Simulation summary

| compound | space group | system | method | result | expt. |
|---|---|---|---|---|---|
| Ge5Si11 | Pm | -0.5% biaxial strain in the (001) plane | r2SCAN | lattice constant a 6.706 Å; lattice constant b 3.877 Å; lattice constant c 12.93 Å; density 3.372 g/cm³; mean distance to the nearest neighbour 2.365 Å; shortest distance from Ge to its first shell of neighbours 2.367 Å | - |
| ordered FeGe0.5Si0.5 | P21 | - | PBE | lattice constant a 4.566 Å; lattice constant b 4.565 Å; lattice constant c 4.575 Å; density 7.399 g/cm³; mean distance to the nearest neighbour 2.325 Å; β of the conventional cell 90.71 ° | - |
| TaMoPt2Se8 | P-6m2 | +0.8% uniaxial strain along [1-100] | r²SCAN+rVV10 | lattice constant a 3.475 Å; lattice constant c 25.00 Å; density 8.292 g/cm³; mean distance to the nearest neighbour 2.551 Å; shortest distance from Se to its first shell of neighbours 2.502 Å; longest distance from Se to its first shell of neighbours 2.601 Å | - |
| NbFeCo3Cu3 | P-4m2 | - | PBEsol | lattice constant a 3.578 Å; lattice constant c 7.204 Å; density 9.296 g/cm³; mean distance to the nearest neighbour 2.497 Å; shortest distance from Nb to its first shell of neighbours 2.530 Å; longest distance from Nb to its first shell of neighbours 2.599 Å | - |
| SnWO5 | Pmm2 | at 8 GPa | r2SCAN | lattice constant a 3.776 Å; lattice constant b 13.20 Å; lattice constant c 3.778 Å; density 6.747 g/cm³; mean distance to the nearest neighbour 1.869 Å; shortest distance from O to its first shell of neighbours 1.772 Å | - |
| In2SeS | P-6m2 | -2% biaxial strain in the (0001) plane | r²SCAN+D3(BJ) | lattice constant a 3.867 Å; lattice constant c 16.87 Å; density 5.180 g/cm³; mean distance to the nearest neighbour 2.565 Å; shortest distance from Se to its first shell of neighbours 2.609 Å; longest distance from Se to its first shell of neighbours 2.609 Å | - |
| Pd2Ni6GeSi7 | Pm | -1.5% uniaxial strain along [010] | PBEsol | lattice constant a 7.790 Å; lattice constant b 3.334 Å; lattice constant c 7.833 Å; density 6.834 g/cm³; mean distance to the nearest neighbour 2.306 Å; shortest distance from Ni to its first shell of neighbours 2.240 Å | - |
| Si2C3 | I-4m2 | - | PBE | lattice constant a 2.984 Å; lattice constant c 21.44 Å; density 3.207 g/cm³; mean distance to the nearest neighbour 1.824 Å; shortest distance from C to its first shell of neighbours 1.732 Å; longest distance from C to its first shell of neighbours 1.870 Å | - |
| In3AlGaAs5 | Cm | - | PBEsol | lattice constant a 21.71 Å; lattice constant b 4.181 Å; lattice constant c 5.919 Å; density 5.240 g/cm³; mean distance to the nearest neighbour 2.509 Å; β of the conventional cell 105.8 ° | - |
| WMo | Cmmm | +1.5% biaxial strain in the (010) plane | PBE | lattice constant a 3.214 Å; lattice constant b 4.427 Å; lattice constant c 4.554 Å; density 14.34 g/cm³; mean distance to the nearest neighbour 2.736 Å; shortest distance from W to its first shell of neighbours 2.736 Å | - |
| chalcopyrite MgSiN2 | - | uniaxial [001] strain of +0.5% | PBEsol | lattice constant a 4.600 Å; lattice constant c 8.031 Å; density 3.143 g/cm³; mean distance to the nearest neighbour 1.839 Å; shortest distance from Mg to its first shell of neighbours 2.097 Å; longest distance from Mg to its first shell of neighbours 2.097 Å | unstrained MgSiN2 (Pna21): density 3.12 g/cm³ (X-ray density, X-ray powder diffraction) |
| ZrTaCu2 | P4mm | +3% biaxial strain parallel to (001) | PBEsol | lattice constant a 4.587 Å; lattice constant c 9.025 Å; density 10.47 g/cm³; mean distance to the nearest neighbour 2.703 Å; shortest distance from Cu to its first shell of neighbours 2.650 Å; longest distance from Cu to its first shell of neighbours 3.297 Å | - |
| CuGaSe2 | P4/mmm | - | PBEsol | lattice constant a 3.703 Å; lattice constant c 5.167 Å; density 6.824 g/cm³; mean distance to the nearest neighbour 2.584 Å; shortest distance from Cu to its first shell of neighbours 2.584 Å; longest distance from Cu to its first shell of neighbours 2.619 Å | CuGaSe2 (chalcopyrite, I-42d): density 5.56 g/cm³ |
| ordered Mg0.5Zn0.5O | P3m1 | 6 GPa | PBEsol | lattice constant a 3.232 Å; lattice constant c 5.028 Å; density 4.443 g/cm³; mean distance to the nearest neighbour 1.946 Å; shortest distance from O to its first shell of neighbours 1.937 Å; longest distance from O to its first shell of neighbours 1.962 Å | - |
| BaGd2Ta2O9 | Aea2 | - | PBE+U | lattice constant a 5.611 Å; lattice constant b 25.55 Å; lattice constant c 5.677 Å | - |
| KGaSe2 | I-42d | - | r2SCAN | lattice constant a 7.276 Å; lattice constant c 8.718 Å; density 3.839 g/cm³; mean distance to the nearest neighbour 2.628 Å; shortest distance from Ga to its first shell of neighbours 2.417 Å; longest distance from Ga to its first shell of neighbours 2.417 Å | - |
| CaPt2Al9 | P6/mmm | -2% biaxial strain parallel to (0001) | PBE | lattice constant a 8.047 Å; lattice constant c 4.014 Å; density 4.964 g/cm³; mean distance to the nearest neighbour 2.612 Å; shortest distance from Ca to its first shell of neighbours 3.466 Å; longest distance from Ca to its first shell of neighbours 3.466 Å | - |
| TaAsBr | - | free-standing 2D crystal | PBE | lattice constant a 3.494 Å; mean distance to the nearest neighbour 2.623 Å; height between the outermost atoms 3.447 Å | - |
| trigonal BaSi2 | P-3m1 | - | PBE | lattice constant a 4.071 Å; lattice constant c 5.342 Å; density 4.191 g/cm³; mean distance to the nearest neighbour 2.735 Å; shortest distance from Ba to its first shell of neighbours 3.309 Å; longest distance from Ba to its first shell of neighbours 3.309 Å | a = 4.047, c = 5.33 Å (high-pressure form, EuGe2 type, X-ray diffraction), density 4.26 g/cm³ (high-pressure form, EuGe2 type) |
| matlockite (PbFCl) | P4/nmm | -0.75% biaxial strain parallel to (001) | PBEsol | lattice constant a 4.031 Å; lattice constant c 7.255 Å; density 7.372 g/cm³; mean distance to the nearest neighbour 2.691 Å; shortest distance from Cl to its first shell of neighbours 3.042 Å; longest distance from Cl to its first shell of neighbours 3.554 Å | unstrained PbFCl (matlockite, P4/nmm): a = 4.106, c = 7.23 Å (299 K, X-ray diffraction), density 7.129 g/cm³ |
| hcp Al | P63/mmc | -0.5% biaxial strain parallel to (0001) | PBEsol | lattice constant a 2.813 Å; lattice constant c 4.754 Å; density 2.750 g/cm³; mean distance to the nearest neighbour 2.813 Å; shortest distance from Al to its first shell of neighbours 2.813 Å; longest distance from Al to its first shell of neighbours 2.879 Å | unstrained Al (fcc, Fm-3m): density 2.7 g/cm³ |
| Hf2Ti2C3N | R3m | +0.8% uniaxial strain along [1-100] | PBE | lattice constant a 3.194 Å; lattice constant c 30.83 Å; density 9.237 g/cm³; mean distance to the nearest neighbour 2.215 Å; shortest distance from Ti to its first shell of neighbours 2.156 Å; longest distance from Ti to its first shell of neighbours 2.272 Å | - |
| Cu2O | Pn-3m | - | PBEsol | lattice constant a 4.232 Å; density 6.269 g/cm³; mean distance to the nearest neighbour 1.833 Å | a = 4.28 Å (cuprite), density 6 g/cm³ (cubic) |
| LaYAl2O6 | P4/mmm | - | PBEsol | lattice constant a 5.271 Å; lattice constant c 3.718 Å; density 6.071 g/cm³; mean distance to the nearest neighbour 2.014 Å; shortest distance from Al to its first shell of neighbours 1.859 Å; longest distance from Al to its first shell of neighbours 1.864 Å | - |
| Nb8C3N5 | Amm2 | uniaxial [010] strain of +1.5% | PBEsol | lattice constant a 2.963 Å; lattice constant b 11.55 Å; lattice constant c 10.25 Å; density 8.040 g/cm³; mean distance to the nearest neighbour 2.229 Å; shortest distance from Nb to its first shell of neighbours 2.225 Å | - |
| trirutile-type NiTa2O6 | - | FM spin arrangement | LDA | lattice constant a 4.685 Å; lattice constant c 8.947 Å; density 8.736 g/cm³; mean distance to the nearest neighbour 1.976 Å | NiTa2O6 (trirutile, P42/mnm): a = 4.7, c = 9.1 Å |
| TaWMoC3 | P3m1 | - | PBE | lattice constant a 3.116 Å; lattice constant c 7.653 Å; density 12.82 g/cm³; mean distance to the nearest neighbour 2.192 Å | - |
| Ca3Au8 | Im-3m | - | r2SCAN | lattice constant a 9.955 Å; density 11.42 g/cm³; mean distance to the nearest neighbour 2.848 Å; shortest distance from Ca to its first shell of neighbours 3.119 Å; longest distance from Ca to its first shell of neighbours 3.548 Å | - |
| SnGeSb4Te8 | - | sheet | PBE | lattice constant a 4.307 Å; lattice constant b 7.471 Å; mean distance to the nearest neighbour 2.997 Å; height between the outermost atoms 11.34 Å | - |
| thortveitite-type In2Si2O7 | - | 5 GPa | PBE | lattice constant a 6.659 Å; lattice constant b 8.635 Å; lattice constant c 4.715 Å; density 4.991 g/cm³; mean distance to the nearest neighbour 1.721 Å; mean distance from the Si site to its 4 nearest neighbours 1.634 Å | In2Si2O7 (C2/m): a = 6.626, b = 8.604, c = 4.707 Å (single crystal, 300 K, single-crystal X-ray diffraction, on the paper's own axes); In2Si2O7 (C2/m) at ambient pressure: density 5112 kg/m³, or 5.112 g/cm³ |
| GaYSb2 | P3m1 | - | PBE | lattice constant a 4.573 Å; lattice constant c 7.994 Å; density 4.613 g/cm³; mean distance to the nearest neighbour 2.786 Å | - |
| Mn6SnGeC2 | P4/mmm | - | PBEsol | lattice constant a 3.793 Å; lattice constant c 7.588 Å; density 8.289 g/cm³; mean distance to the nearest neighbour 2.048 Å; shortest distance from Mn to its first shell of neighbours 1.895 Å; longest distance from Mn to its first shell of neighbours 1.899 Å | - |